Calculated properties

orthorhombic In4PAs3 [Pmm2] (+2.4% equibiaxial strain in (001), other strain components zero) was studied in PBEsol, where its strain-induced change in total energy equals 11.71 meV per atom and its mean in-plane stress σ∥ (positive = tensile) equals 2.726 GPa. tetragonal HfTiN2 [P4/mmm] was studied in r2SCAN, where its formation energy from the elements equals -2.0 eV/atom. Within r²SCAN+rVV10, tetragonal RuIrO4 [P-421m] (biaxial ε∥ = -3%, (110) plane) is found to have an average DOS within approximately ±0.4 eV of the Fermi level of 0.444 states/eV per atom. Within SCAN, tetragonal LiLaSb2O7 [I-4m2] (biaxial ε∥ = -3%, (001) plane) (remark: doubtful) is found to have an orientationally averaged effective hole mass (harmonic average) of 3.298 m_0. Within SCAN, tetragonal In2Cu [P4/mmm] (at a pressure of 20 GPa) is found to have an average DOS within approximately ±0.2 eV of the Fermi level of 0.260 states/eV per atom. Within r2SCAN, rhombohedral Ta5Ti2C6Si [R3m] (cell parameters taken from Ta5V2C6Si) is found to have an average nearest-neighbor distance ⟨dNN⟩ of 2.206 angstrom and a mean first-shell distance at the Ti site of 2.151 angstrom. cubic Na3SbS4 [I-43m] (at a pressure of 2 GPa) was studied in PBE, where its effective mass of electrons equals 0.80 m_0. trigonal Mg3P2 [P-3m1] was studied in PBEsol, where its bulk modulus K equals 64 GPa. NiPt [R-3m] was studied in AM05, where its atomic volume equals 13 Å³ per atom. Within PET-OMat-S (machine-learned potential), Ta2NbMoP4 [P3m1] is found to have an elastic constant C44 of 183.9 GPa, a polycrystalline Poisson's ratio ν (Hill average) of 0.237, a polycrystalline longitudinal sound velocity of 6.344 km s⁻¹, a transverse sound velocity vt of the polycrystalline aggregate of 3.723 km s⁻¹ and a Debye characteristic temperature from elastic data of 491.6 K. orthorhombic SnSiO4 [Cmmm] (biaxial ε∥ = +0.75%, (001) plane) was studied in rigid-ion Morse (force field), where its atomic volume equals 10 Å³ per atom. Within r2SCAN, KTaO3 [Pm-3m] (+2.4% biaxial strain in the (111) plane) (remark: without LO-TO splitting) is found to have a highest optical phonon frequency at Γ of 510 cm^-1. Experiment gives unstrained KTaO3 (Pm-3m) a highest zone-centre phonon of 543 cm⁻¹ (powder, 300 K, infrared reflectivity). monoclinic GaAlAs2 [Cm] was studied in LDA, where its effective mass of electrons equals 0.08 m_0. rock-salt ZnO [Fm-3m] (biaxial ε∥ = -1%, (001) plane) was studied in GW (G0W0@PBE), where its theoretical Eg^dir equals 3.420 eV. As measured, unstrained ZnO (P63mc) has a band gap of 3.3 eV (298 K). Within AM05, orthorhombic SiGe [Pmma] is found to have a lowest optical-branch frequency at the BZ center (negative for an imaginary mode) of 100.1 cm^-1. Within PBE+U, Li2Gd3Au7Sn2 [Pnnm] is found to have an atomic volume of 21 Å³ per atom. tetragonal Fe2Co3Pt3 [P-4m2] (biaxial ε∥ = -1.6%, (001) plane) was studied in PBE, where its net magnetic moment μ equals 1.5 μ_B/atom. Within HSEsol, antiperovskite Ca3SnO [Pm-3m] (shear strain of +1.2% between the [001] and [110] directions) is found to have a theoretical Eg of 0.3 eV. A sheet of FeTe (on the lattice of FeSe) was studied in WC (remark: doubtful), where its average DOS within approximately ±0.2 eV of the Fermi level equals 0.587 states/eV per atom and its spin polarisation in the vicinity of the Fermi level equals 10.37 %. Within PBEsol, monoclinic LaYCo4Au4As4 [Pm] (uniaxial strain ε = +1% along [100]) is found to have a net magnetic moment μ of 0.1 μ_B/atom. orthorhombic LiLaVAs2 [Pmmm] (biaxial ε∥ = +2.4%, (100) plane) was studied in rSCAN, where its average DOS within approximately ±0.2 eV of the Fermi level equals 0.540 states/eV per atom, its spin polarisation in the vicinity of the Fermi level equals 20.43 % and its maximum site-projected spin moment equals 2.212 Bohr magnetons. rhombohedral TaWCSi [R3m] (biaxial ε∥ = -2%, (0001) plane) was studied in r2SCAN, where its theoretical Eg equals 0.0 eV. rhombohedral TaVSi2 [R-3m] was studied in r2SCAN, where its formation energy from the elements equals 0.0 eV/atom. TiNb2TaC4 [P2/m] was studied in PET-MAD-S 1.6 (machine-learned potential) (remark: without LO-TO splitting), where its highest optical phonon frequency at Γ equals 652 cm^-1. Within PET-OMat-S (machine-learned potential), GeSi4C5 [Cm] is found to have an atomic volume of 11 Å³ per atom. Within r²SCAN+rVV10, Ru2Cl3Br3 [Amm2] (+2.4% biaxial strain in the (001) plane, other dimensions held) is found to have an average DOS within approximately ±0.2 eV of the Fermi level of 0.788 states/eV per atom. Within AM05, cubic NiH [Fm-3m] (remark: doubtful) is found to have an average DOS within approximately ±0.2 eV of the Fermi level of 0.396 states/eV per atom. Within PBEsol, hexagonal LiNbNCl [P-6m2] is found to have an a-axis lattice constant of 3.033 angstrom, a cell parameter along the c axis of 13.17 angstrom, a theoretical density of 4.728 g cm⁻³ and an average nearest-neighbor distance ⟨dNN⟩ of 2.297 angstrom. orthorhombic TiNbVN3 [Imm2] (under uniaxial strain of +3% in the [100] direction, other dimensions fixed) was studied in PBE, where its average nearest-neighbor distance ⟨dNN⟩ equals 2.123 angstrom, its shortest Nb–neighbor distance in the first coordination shell equals 2.144 angstrom and its longest Nb bond length in the first coordination shell equals 2.237 angstrom. Within SevenNet-0 (machine-learned potential), NiSi [Pmmn] (+2.4% biaxial strain in the (010) plane) (remark: doubtful: it relaxed to a cell whose proportions differ from the given one's by over 8%; without LO-TO splitting) is found to have a highest optical phonon frequency at Γ of 391 cm^-1. When NiSi (Pnma) is measured, the highest zone-centre phonon is 398 cm⁻¹ (film, Raman scattering at room temperature). Within r2SCAN, tetragonal Ti2CrMoAl12 [P4/mmm] (uniaxial strain ε = +0.75% along [100]) is found to have a net magnetic moment μ of 0.1 μ_B/atom. Within PBEsol, trigonal VFeC [P3m1] (under uniaxial strain of +1.6% in the [0001] direction, other dimensions fixed) (remark: doubtful) is found to have a net magnetic moment μ of 0.4 μ_B/atom.